First-principles data

When SrNbP2O8 [C2/m] is calculated with r2SCAN+D3(BJ)-ATM, the atomic volume is 13.4 Å3/atom.

When WRu2Ni [P4/mmm] (+2% [001] uniaxial strain, lateral dimensions fixed) is calculated with HSE06 (remark: doubtful: differences from other cells or methods may come from unequal k-meshes, smearings or other settings), the lowest zone-center optical phonon frequency (negative if imaginary) is 84.97 cm-1.

When CdGa4Sb4Te [R3m] is calculated with HSE06, the computed minimum vertical band gap is 0.667 eV. As measured, CdGa4Sb4Te (alloy, F-43m) has a band gap of 0.8 eV (300 K, handbook value).

When Y2NiSi [Amm2] is calculated with MACE-MPA-0 (machine-learned potential), the atomic volume is 21.4 Å3/atom.

When ordered CsBaAs0.5Sb0.5 [P4mm] (external pressure of 1 GPa) is calculated with PET-OMAD-S (machine-learned potential), the atomic volume is 44.2 Å3/atom.

When Pb2F2ClBr [P4mm] is calculated with PET-MAD-S 1.6 (machine-learned potential), the elastic constant C44 is 19.57 GPa, the ν (Hill average) is 0.317, the longitudinal sound speed in the polycrystalline material is 3.105 km s⁻¹, the polycrystalline transverse sound velocity is 1.606 km s⁻¹ and the Debye temperature from elastic wave velocities is 192.2 K.

When chalcopyrite silver gallium telluride (biaxial ε∥ = -3%, (110) plane) is calculated with PBEsol, the computed band gap is 0.47 eV. In experiments on unstrained AgGaTe2 (chalcopyrite, I-42d), the band gap is 1.32 eV (298 K, direct).

When cadmium(II) oxide [Fm-3m] is calculated with optB88-vdW, the mean density of states in a window of roughly ±0.4 eV centred on EF is 0.341 states/eV per atom.

We ran LDA on Ti2NbZn [Fm-3m] and found that its mean density of states in a window of roughly ±0.2 eV centred on EF is 0.986 states/eV per atom and its average band velocity magnitude at EF is 2.927 10⁵ m/s.

When CaRhAl [P-62m] is calculated with PBEsol, the mean density of states in a window of roughly ±0.2 eV centred on EF is 0.424 states/eV per atom, the G_Hill is 34.28 GPa, the Hill Young's modulus EH is 91.34 GPa, the elastic constant C11 is 127.1 GPa, the elastic constant C12 is 64.52 GPa and the elastic constant C13 is 78.35 GPa.

When ordered Cu5Sn0.5Ge0.5 [C2/m] is calculated with r2SCAN, the enthalpy of formation is 0.04 eV per atom.

When LaCuGa3 [Fmm2] is calculated with r2SCAN, the atomic volume is 19.1 Å3/atom. As measured, LaCuGa3 (I4mm) has a volume of 19.17 Å³/atom (293 K, diffraction).

We ran r2SCAN on WAg2Cu [I4/mmm] (keeping the WRh2Cu lattice) and found that its mean nearest-neighbour distance is 2.653 angstrom and its mean distance between the silver site and the 12 closest atoms is 2.684 angstrom.

We ran PBEsol on Ti3AlC [Pm-3m] and found that its bulk modulus B is 163 GPa. When it is measured, the bulk modulus is 140.4 GPa (powder).

We ran PBEsol on La2Se2Po [C2/m] and found that its atomic volume is 32.3 Å3/atom.

When La2YLuO6 [P21/c] is calculated with MACE-MPA-0+D3(BJ) (machine-learned potential), the lowest zone-center optical phonon frequency (negative if imaginary) is 67.48 cm-1.

We ran LDA on Y6P3Te2S [C2/m] and found that its mean density of states in a window of roughly ±0.4 eV centred on EF is 0.353 states/eV per atom.

When Mg5ZnO6 [R32] (biaxial ε∥ = +1%, (0001) plane) is calculated with PET-OMat-S (machine-learned potential), the E_strain is 1.574 meV/atom and the average in-plane stress (tensile positive) is 2.144 GPa.

We ran LDA on InAl2NAs2 [P3m1] and found that its enthalpy of formation is -0.46 eV per atom.

We ran LDA on ZrIr2In [P4/mmm] (remark: doubtful) and found that its average band velocity magnitude at EF is 5.522 10⁵ m/s.

When Mo3Nb3Pt2 [R32] is calculated with r2SCAN (remark: doubtful), the room-temperature resistivity is 183.9 uOhm cm.

We ran r2SCAN on HfPdCu [P4/nmm] and found that its enthalpy of formation is -0.52 eV per atom.

When RbNaTiO3 [Cmcm] is calculated with PBEsol, the electron effective mass is 1.55 m_e.

We ran SG4 on InGa2P3 [P3m1] (biaxial ε∥ = +0.8%, (0001) plane) and found that its atomic volume is 21.9 Å3/atom.

When Cu2InBS4 [I-4] is calculated with r2SCAN, the D_calc is 4.528 g cm⁻³, the mean nearest-neighbour distance is 2.107 angstrom, the cell parameter a is 5.219 angstrom, the c lattice constant is 10.26 angstrom and the mean distance between the indium site and the 4 closest atoms is 2.465 angstrom.

When Ga2SiSe [I-42d] (biaxial ε∥ = -1%, (100) plane) is calculated with PBEsol+D3, the E_strain is 1.328 meV/atom and the average in-plane stress (tensile positive) is -0.928 GPa.

When Na3BrF2 [P-3m1] is calculated with RPA@r2SCAN, the enthalpy of formation is -2.53 eV per atom.

When LiTiPtAl [F-43m] is calculated with MACE-MPA-0 (machine-learned potential) (remark: without LO-TO splitting), the highest optical phonon frequency at Γ is 434 cm-1.

When CsLiSnBr4Cl2 [C2] is calculated with PBEsol, the atomic volume is 34.8 Å3/atom.

When Cs3KRb2Au3F3 [Cm] is calculated with HSE06, the computed band gap is 1.67 eV.

When zinc germanate [Cmmm] is calculated with optB88-vdW, the computed minimum vertical band gap is 0.897 eV. When Zn2GeO4 (R-3) is measured, the band gap is 4.9 eV (300 K).

We ran HSE06 on NbPt2 [Immm] (under uniaxial strain of +2% in the [010] direction) and found that its mean density of states in a window of roughly ±0.2 eV centred on EF is 0.417 states/eV per atom, its average band velocity magnitude at EF is 7.952 10⁵ m/s, its E_strain is 4.050 meV/atom and its longitudinal stress in uniaxial tension (+) or compression (−) is 4.473 GPa.